First-principles data

Task: estimate the HISS result for the (1 1 0) facet of cesium sodium iron chloride double perovskite (space group Fm-3m) (10.9 Å film).
Answer: computed band-gap energy 3.43 eV
As measured, Cs2NaFeCl6 (Fm-3m) has an optical gap of 2.1 eV (roughly, at room temperature, by optical absorption and photoluminescence, on a single crystal).

Q: What does r2SCAN+D3(BJ) give for a neutral Ga-on-As antisite (site 1 of 2) in Ga6NP3As2 (space group Pm) (24-atom cell, from the pure elements) (remark: doubtful)?
A: The formation energy E_f is 1.95 eV.

Task: estimate the DFT-PBEsol result for the (0 1 0) facet of ZrO2 (zirconia) (space group C2/m) (10.4 Å film).
Answer: surface energy per unit area 1.49 J m⁻²
In the lab, ZrO2 (phase not stated) shows a mean surface energy of 0.6 J/m².

Task: estimate the EAM (force field) result for Pt6Ni2Al (space group C2/m).
Answer: Hill shear modulus 67.10 GPa, VRH Young's modulus 184.2 GPa, Poisson's ratio ν_H in the Hill approximation 0.373, isotropic aggregate V_P 4.377 km/s, v_t (polycrystal) 1.971 km/s and θ_D from the mean sound velocity 274.3 K

Q: What does PBEsol+D3 give for the (1 0 0) facet of KInTe2 (space group I4/mcm) (8.6 Å film) (remark: doubtful: it includes the strain energy of another functional's geometry)?
A: The surface energy per unit area is 0.38 J m⁻².

Task: estimate the DFT-r2SCAN result for the (001) surface of Ag4Al7 (space group C2/m) (13.1 Å film).
Answer: surface energy per unit area 1.08 J m⁻²

Task: estimate the DFT-r2SCAN result for Na2MgZrSe4 (space group P2/m).
Answer: Hill shear modulus 28.91 GPa, VRH Young's modulus 71.67 GPa, Poisson's ratio ν_H in the Hill approximation 0.240, isotropic aggregate V_P 4.432 km/s, v_t (polycrystal) 2.594 km/s and θ_D from the mean sound velocity 300.8 K

Q: What does r2SCAN+rVV10 give for substitutional lead on the tin site (site 4 of 5) in ordered Sn0.625Ge0.375O (space group Pmm2) (1 in 10)?
A: The lattice parameter a is 5.247 Å, the lattice constant b is 5.253 Å, the c-axis length is 9.315 Å, the avg. dopant–NN distance (4 neighbors) is 2.344 Å and the relative change in volume per atom is 1.049 %.

Q: What does DFT-HSE06 give for the (1 1 0) facet of TiMo3 (space group Fm-3m) (11.0 Å film)?
A: The computed band-gap energy is 0.00 eV.

Q: What does DFT-PBEsol give for the (1 0 0) facet of Mg2Si (magnesium silicide) (space group P4/nmm) (8.3 Å film)?
A: The computed band-gap energy is 0.00 eV.
In experiments on bulk Mg2Si (cubic, Fm-3m), the band gap is 0.77 eV.

Task: estimate the DFT (LDA) result for a neutral titanium antisite on the indium site in Ti3In (space group Pm-3n) (32-atom cell).
Answer: density of electronic states g(E) within roughly 0.4 eV on either side of the Fermi level 1.419 states/eV per atom

Q: What does HSE06+D3 give for an atomically thin sheet of Bi2SSeI2 (space group Pm) (3 layers)?
A: The computed band-gap energy is 1.94 eV.

Q: What does DFT-r2SCAN give for the (110) surface of V2Cr2GaSe8 (space group Imm2) (15.1 Å film)?
A: The surface energy per unit area is 0.27 J m⁻².

Task: estimate the DFT-PBEsol result for the (11-20) facet of ScZrN2 (space group R-3m) (8.0 Å film).
Answer: surface energy per unit area 2.97 J m⁻²

Task: estimate the DFT-PBEsol result for a neutral arsenic vacancy defect (site 6 of 7) in In3GaAl3As7 (space group Imm2) (28-atom cell).
Answer: mean outward displacement of first-shell atoms from the defect site -0.190 Å and largest atomic shift in the host crystal 0.790 Å

Task: estimate the HISS result for FeRhCoGa (space group F-43m).
Answer: computed band-gap energy 0.00 eV